According to a constant relaxation time in r2SCAN with spin-orbit coupling, Nd3LuN4 (P4/mmm) (temperature: 600, doping: 20) has a thermopower at 600 K for electron doping of 10²⁰ cm⁻³ within the constant scattering time approximation of -118 uV/K and a thermopower at 600 K for hole doping of 10²⁰ cm⁻³ within the constant scattering time approximation of 207 uV/K.

At the r2SCAN+D4 level, LiLuC (Pnma) shows a ρ of 7.45 g/cc and a signed distance to the hull of all other phases (positive above) of 80 meV atom⁻¹.

According to DFT (PBEsol), HfAl2 (Fd-3m) has a bulk resistivity at room temperature of 28.0 uOhm cm.

At the r2SCAN+rVV10 level, ScInSi2Se6 (R3) shows an E_form of -0.91 eV per atom.

According to r2SCAN+rVV10, ZrPdIn (P-62m) has a net transport spin polarization along the majority-spin direction of 0.0 %, a root mean square Fermi velocity of 2.82 10⁵ m/s, a lowest intraband plasma frequency over all polarization directions of 0.89 eV, a ρ × λ of 29.8 10⁻¹⁶ Ω m², a resistivity–mean free path product along the most favorable axis of 11.6 10⁻¹⁶ Ω m² and a resistivity–mean free path product along the least favorable axis of 138.9 10⁻¹⁶ Ω m².

At the r2SCAN+rVV10 level, Cs2PbBi2 (Ibam) shows a net spin moment of 0.00 μB per atom.

According to r2SCAN meta-GGA, AuBiAs6P8 (Pnma) has a net spin moment of 0.00 μB per atom.

According to r2SCAN+rVV10 with independent particles and HSE06's gap, K2CuGaP2 (Pnma) has an electronic contribution to the relative permittivity at the independent-particle level of 8.42, a variation of the optical absorption onset with polarisation of 0.57 eV, a maximum theoretical power conversion efficiency (PCE) of a solar absorber layer 500 nm thick of 14.1 % and an optical absorption coefficient α at 589 nm of 16.04 per μm.

At the r2SCAN+rVV10 level, Li2PdTe (P6_3/mmc) shows a mean atomic volume of 18.4 Å³/atom.

According to HSE06, on the structure from r2SCAN+rVV10, Sr2ZnO2Cl2 (I4/mmm) has an electronic contribution to the relative permittivity at the HSE06 level of 3.43.

According to r2SCAN meta-GGA, monoclinic trizinc diborate has a mean atomic volume of 10.7 Å³/atom. When it is measured, the volume is 11.16 Å³/atom (diffraction).

At the r2SCAN meta-GGA level, CaSc2Te2Br4 (C2/m) shows a ρ of 3.95 g/cc, a signed distance to the hull of all other phases (positive above) of 30 meV atom⁻¹ and a cohesive energy of the solid of 4.08 eV per atom.

At the r2SCAN meta-GGA level, LaAuSn3 (I4mm) shows an E_form of -0.43 eV per atom.

At the Boltzmann equation in r2SCAN+rVV10 level, Tl2Cu2Hf3Se8 (C2/m) shows an average lattice thermal conductivity at 300 K from the Boltzmann transport equation with r2SCAN of 1.18 W/(m K).

At the r2SCAN meta-GGA level, NaOCN (sodium cyanate) (R3m) shows a mean atomic volume of 13.9 Å³/atom. In the lab, it shows a volume of 13.93 Å³/atom (diffraction).

At the r2SCAN meta-GGA level, FeN4 (Fd-3m) shows a mean atomic volume of 34.5 Å³/atom.

At the HSE06 hybrid DFT level, Mn2ZnAs2 (C2/m) shows a theoretical direct band gap of 1.19 eV.

At the r2SCAN meta-GGA level, SeO2 (selenious anhydride) (Pmc2_1) shows a net spin moment of 0.00 μB per atom.

According to r2SCAN+rVV10, LiLa2HO3 (Immm) has an E_form of -2.84 eV per atom.

At the r2SCAN meta-GGA level, KNa2B3O6 (Cc) (no spin) shows a mean atomic volume of 12.0 Å³/atom.

At the r2SCAN meta-GGA level, Ni3Sn-type La3Al (P6_3/mmc) shows a mean atomic volume of 30.9 Å³/atom.

According to r2SCAN+rVV10, BiI3 (bismuth(III) iodide) (Imm2) has a theoretical VBM–CBM gap of 1.28 eV. Measurements on BiI3 (R-3) find an optical gap of 2.06 eV (the lowest bright exciton, at 50 K, by optical reflectance, on a single crystal).

At the r2SCAN meta-GGA level, Pd2PtIn (I4/mmm) shows a net spin moment of 0.00 μB per atom.

At the DFT (PBEsol) level, CsTi2As2H (P4/mmm) shows a bulk resistivity at room temperature of 45.1 uOhm cm.